At the LMBJ level, Zn5Tl2S8 in I-4m2 shows a calculated min. direct gap of 1.632 eV.

According to WC, CsRbH2S2 in Pm (+1.5% (100) biaxial strain) has a calculated min. direct gap of 2.987 eV.

At the r2SCAN+D3(BJ) level, Ga2Te3 (gallium sesquitelluride) in I41md (-0.75% (001) biaxial strain) shows a calculated min. direct gap of 1.394 eV.

At the r2SCAN50 level, Ba3Sc2Cu2O5S2 in I4/mmm (-2.25% axial strain in the [001] direction) shows a calculated min. direct gap of 5.894 eV. Experiment gives unstrained Ba3Sc2Cu2O5S2 (I4/mmm) a band gap of 3.24 eV (powder, diffuse reflectance).